First-principles data

formula & symmetry & case & functional & remark & result & experimental value \\
\hline
SnSi8C & R3m & - & DFT (LDA) & - & cell volume per atom 18.7 Å^3/atom & - \\
selenium(IV) oxide & Pmc21 & +2% biaxial strain in the (010) plane, other dimensions held & HSE06+BSE & - & lowest direct exciton binding energy 1.167 eV; spectral position of the lowest-energy bright exciton 4.111 eV; strong-absorption onset (α = 10 μm⁻¹) 3.957 eV; reflectivity R(λ = 589 nm) 12.81 %; n(589 nm) 2.115 & unstrained SeO2 (P42/mbc): refractive index 1.76 (at 589 nm) \\
Mg2Cd4Se2S3Te & Cm & +1.8% shear strain between [100] and [010] & SevenNet-l3i5+D3(BJ) (machine-learned potential) & - & E_strained − E_unstrained 0.431 meV per atom; τ_shear 0.284 GPa & - \\
silicon monosulfide & Cmc21 & +1.5% uniaxial strain along [100] & DFT (LDA) & - & cell volume per atom 20.8 Å^3/atom & - \\
intermetallic TiZnAl & P63/mmc & +2% uniaxial strain along [1-100] & DFT-HSE06 & doubtful & D(E) averaged from about 0.2 eV below to about 0.2 eV above EF 0.203 states/eV per atom & - \\
intermetallic VCo3 & P63/mmc & +1.5% biaxial strain in the (0001) plane & DFT-r2SCAN & - & lattice strain perpendicular to the (0001) planes -0.731 % & - \\
CuGePSe & R3m & +1.5% biaxial strain in the (10-10) plane & DFT (LDA) & - & D(E) averaged from about 0.2 eV below to about 0.2 eV above EF 0.190 states/eV per atom; avg. Fermi velocity vF 4.029 10⁵ m/s & - \\
FeCo3 & Pm-3m & on the lattice of TiCo3 & DFT-HSE06 & - & D(E) averaged from about 0.2 eV below to about 0.2 eV above EF 0.397 states/eV per atom; spin polarisation of the electronic states near the Fermi level -41.03 %; maximum site-projected spin moment 3.193 μB & - \\
Fr4ZnP2 (francium zinc phosphide) & R-3m & - & DFT-r2SCAN & - & ΔHf -0.45 eV per atom & - \\
L12-ordered CoPt3 & - & - & vdW-DF-cx & - & D(E) averaged from about 0.2 eV below to about 0.2 eV above EF 1.440 states/eV per atom; avg. Fermi velocity vF 3.219 10⁵ m/s; spin polarisation of the electronic states near the Fermi level -41.12 %; maximum site-projected spin moment 1.886 μB & ordered moment 1.64 μB (L1_2 ordered, for Co, bulk, chemically ordered, polarized neutron scattering) \\
Fe5Ge2 (iron germanide) & Ibam & +2% biaxial strain in the (001) plane & DFT-HSE06 & - & theoretical band gap Eg 0.00 eV & - \\
intermetallic TiTa2CoAl8 & Pmm2 & - & DFT-PBEsol & - & theoretical band gap Eg 0.00 eV & - \\
intermetallic CoPtCuAl6 & P4mm & - & DFT-PBEsol & - & ΔHf -0.34 eV per atom & - \\
AlBNSb & P3m1 & at 6 GPa & DFT-r2SCAN & - & theoretical band gap Eg 0.00 eV & - \\
Rb3Cs3Cd6AsP5 & P31m & -2.25% uniaxial strain along [1-100] & DFT-r2SCAN & - & cell volume per atom 31.5 Å^3/atom & - \\
CsZnCdBO3Cl2 & R3 & at 0.5 GPa & DFT-PBEsol & - & cell volume per atom 23.9 Å^3/atom & - \\
Sn4Se3Te & - & sheet, +2.25% biaxial strain in its plane & DFT-r2SCAN & - & ionization energy 4.84 eV & - \\
Zn3PbTe4 (zinc lead telluride) & P-43m & - & EV93 & - & theoretical band gap Eg 0.28 eV & - \\
intermetallic TiCuPt3Al & Amm2 & - & DFT-r2SCAN & - & calculated density 13.66 g/cc; average nearest-neighbor distance ⟨dNN⟩ 2.590 Å; length of lattice vector a 4.433 Å; length of lattice vector b 4.508 Å; unit-cell parameter c 8.807 Å; average Pt-site bond length (14 nearest neighbors) 2.864 Å & - \\
silver aluminum oxide & R3m & - & MACE-MPA-0 (machine-learned potential) & - & ΔHf -1.70 eV per atom & - \\
ordered HgSe0.75S0.25 & Cm & - & r²SCAN+D3(BJ) & - & ΔHf -0.21 eV per atom & - \\
ordered Mg0.25Cd0.25Zn0.5Se0.5S0.5 & Cm & - & DFT-PBEsol & - & directionally averaged hole effective mass (harmonic mean) 0.428 m0; G_VRH 21.19 GPa; Young's modulus (Voigt–Reuss–Hill average) 56.91 GPa; Poisson's ratio from the Hill-averaged bulk and shear moduli 0.343; polycrystalline P-wave velocity 4.476 km/s & - \\
barium titanium oxide & P63/mmc & - & PET-OMAD-S (machine-learned potential) & - & cell volume per atom 14.3 Å^3/atom & BaTiO3 (R3m): volume 12.84 Å³/atom (diffraction) \\
PdSiTe & Pca21 & +3% biaxial strain in the (100) plane & DFT-HSE06 & - & theoretical band gap Eg 0.00 eV & - \\
MnCu2TeO6 & R3 & - & DFT-HSE06 & - & maximum site-projected spin moment 3.473 μB & - \\
AgH4C2N3S2 & P21/c & - & r²SCAN+D3(BJ) & - & theoretical band gap Eg 3.11 eV & - \\
Ti3C2Si MAX phase & - & - & mTASK & - & D(E) averaged from about 0.4 eV below to about 0.4 eV above EF 0.277 states/eV per atom & - \\
intermetallic CoNi7 & I4/mmm & - & PET-OMat-S (machine-learned potential) & - & c44 131.8 GPa; Poisson's ratio from the Hill-averaged bulk and shear moduli 0.293; polycrystalline P-wave velocity 6.009 km/s; transverse acoustic velocity vT in polycrystalline form 3.250 km/s; elastic Debye temperature θD 488.9 K & - \\
Rb3SiTe3 & C2/m & on the lattice of K3SiTe3 & DFT-PBEsol & - & elastic Debye temperature θD 154.2 K & - \\
LaAgSe (lanthanum silver selenide) & P4/nmm & - & PET-MAD-S 1.6 (machine-learned potential) & - & ΔHf -1.01 eV per atom & - \\
intermetallic Ta3RhCo4Ir4 & P2/m & - & DFT-PBEsol & - & ΔHf -0.49 eV per atom & - \\
BaAuF5 & P-1 & - & MVS & - & theoretical minimum direct band gap 2.277 eV & - \\